First-principles data

Task: estimate the r2SCAN+D3(BJ) result for Au(111) (11.8 Å film) (remark: doubtful: it includes the strain energy of another functional's geometry).
Answer: surface energy 1.20 J/m2
Experimentally, Au (fcc, Fm-3m) has a mean surface energy of 1.4 J/m² (solid surface tension).

Q: What does PBEsol give for CoNi2Al3 (P21/m)?
A: The density of states within about 0.4 eV of the Fermi level is 0.537 states/eV per atom.

Q: What does revPBE give for Li$_{2}$AsPSe$_{4}$ (Cm) (remark: doubtful: it includes the strain energy of another functional's geometry)?
A: The energy of mixing from LiAsSe2 and LiPSe2 in the C2/m structure is -0.249 meV/atom.

Task: estimate the PBEsol result for YCoO$_{3}$(11$\bar{2}$0) (R$\bar{3}$c) (10.7 Å film).
Answer: surface energy 1.33 J/m2

Q: What does PBEsol give for Mg$_{2}$SnGe$_{5}$O$_{8}$ (Pm)?
A: The mean distance from Sn to its 4 nearest neighbours is 2.241 Å and the mean distance from Ge to its 4 nearest neighbours is 2.077 Å.

Task: estimate the PBEsol result for a neutral vacant Pb site in a sheet of PbGeS$_{3}$ (20-atom cell).
Answer: calculated widest gap near the Fermi level 1.259 eV and calculated gap between filled and empty levels 0.900 eV

Q: What does rev-vdW-DF2 give for Cr substituting for Mo (next to 6 Se) in MoSeTe (P-6m2) (1 in 8) (remark: doubtful)?
A: The substitution energy is 0.88 eV.

Task: estimate the PBE result for Pt(001) (21.8 Å film).
Answer: density of states within about 0.2 eV of the Fermi level 1.932 states/eV per atom

Task: estimate the r2SCAN+SOC result for In$_{2}$TeS$_{2}$ (Cc).
Answer: formation energy -0.62 eV/atom

Q: What does r2SCAN+rVV10 give for In at the Sn position (8-fold site) in Sn$_{2}$Ge$_{2}$SeTe$_{3}$ (Pm) (1 in 8)?
A: The substitution energy is 0.27 eV.

Task: estimate the optB88-vdW result for Ag2CuSn (Pmn21) (remark: doubtful: it includes the strain energy of another functional's geometry).
Answer: formation energy 0.11 eV/atom

Q: What does PBEsol give for Zn$_{3}$F$_{2}$Br$_{4}$ (I4/mmm)?
A: The electron effective mass is 0.25 m_e.

Q: What does PBE+D3(BJ) give for a two-dimensional structure of MgSn$_{3}$O$_{4}$ (Amm2) (2 layers)?
A: The mean distance to the nearest neighbour is 2.106 Å, the height between the outermost atoms is 7.118 Å and the mean spacing of the layers is 4.676 Å.

Q: What does PBE give for Mg2SnSiN4 (I-4)?
A: The calculated widest gap near the Fermi level is 2.300 eV and the calculated gap between filled and empty levels is 2.300 eV.

Task: estimate the PBE result for a neutral In-on-Ga antisite (6-fold site) in InGaO3 (Cm) (30-atom cell, from the pure elements) (remark: doubtful: it includes the strain energy of another functional's geometry).
Answer: formation energy 0.96 eV

Q: What does PBE give for CoCdSb$_{4}$ (P2$_{1}$/c)?
A: The volume is 24.4 Å³/atom.

Task: estimate the LAK result for Sn at the Al position in B2 CoAl (Pm$\bar{3}$m) (1 in 16) (remark: doubtful).
Answer: density of states within about 0.4 eV of the Fermi level 0.411 states/eV per atom

Q: What does revPBE+D3(BJ) give for Zn$_{2}$SSe(11$\bar{2}$0) (R3m) (5.9 Å film)?
A: The electron affinity is 3.52 eV.

Task: estimate the LDA result for the neutral Li interstitial in Sn$_{2}$Ge$_{3}$SiN$_{8}$ (C2/m) (28-atom cell, from the pure elements) (remark: doubtful: it includes the strain energy of another functional's geometry).
Answer: formation energy 1.11 eV

Q: What does HSE06@PBE give for HfZr3O8 (Pmm2)?
A: The calculated widest gap near the Fermi level is 6.161 eV and the calculated gap between filled and empty levels is 6.161 eV.

Task: estimate the PBEsol result for Ta$_{3}$NbC$_{4}$ (Pm$\bar{3}$m).
Answer: volume 11.0 Å³/atom

Task: estimate the PBEsol result for ilmenite-type ZnSnO$_{3}$(0001) (R$\bar{3}$) (4.7 Å film).
Answer: calculated band gap 2.55 eV
When bulk ZnSnO3 (R-3) is measured, the optical gap is 3.7 eV (at an unstated temperature, by optical absorption).

Task: estimate the PBE result for Ru(0001) (8.5 Å film).
Answer: density of states within about 0.2 eV of the Fermi level 1.107 states/eV per atom

Q: What does mBJ give for Sb at the Si position in low cristobalite (SiO$_{2}$) (25% Sb)?
A: The net spin moment of the cell is 1 μB and the largest spin moment on one atom is 0.272 μB.

Q: What does r2SCAN+rVV10 give for a two-dimensional structure of GeSb$_{2}$Se$_{2}$Te$_{2}$ (R3m) (2 layers) (remark: doubtful)?
A: The electron affinity is 5.66 eV.

Task: estimate the PBEsol result for ThCr2Si2-type LaCo$_{2}$P$_{2}$(101) (I4/mmm) (3.5 Å film).
Answer: magnetic moment 0.14 μB/atom

Q: What does HSE06@PBE give for GaPO$_{4}$(100) (I$\bar{4}$) (9.9 Å film)?
A: The calculated smallest direct gap is 5.145 eV.
When bulk GaPO4 (P3121) is measured, the band gap is 7.1 eV.

Task: estimate the PBE result for B at the Si position (site 4 of 11) in Ge$_{3}$Si$_{11}$ (Imm2) (9.09% B) (remark: doubtful).
Answer: net spin moment of the cell 0.020 μB and largest spin moment on one atom 0.003 μB

Task: estimate the r2SCAN result for β-Sn$_{3}$N$_{4}$ (P6$_{3}$/m).
Answer: shear modulus (Hill average) 38.39 GPa, Young's modulus (Hill average) 104.5 GPa, elastic constant C11 165.6 GPa, elastic constant C12 113.1 GPa, elastic constant C13 78.05 GPa and elastic constant C33 274.4 GPa
When Sn3N4 (γ, spinel, Fd-3m) is measured, the shear modulus is 64 GPa (nanoindentation).

Task: estimate the r2SCAN result for a neutral In antisite on the P site (site 6 of 8) in In$_{3}$Al$_{5}$P$_{8}$ (Cm) (32-atom cell, from the pure elements) (remark: doubtful: it includes the strain energy of another functional's geometry).
Answer: formation energy 3.79 eV

Task: estimate the r2SCAN result for a (110) film of W (about 9 Å thick, with Ta for the outermost W).
Answer: work function 4.84 eV

Q: What does MACE-MPA-0+D3(BJ) (machine-learned potential) give for a two-dimensional structure of In$_{2}$SeS (Cm) (2 layers)?
A: The cleavage energy is 0.29 J/m2.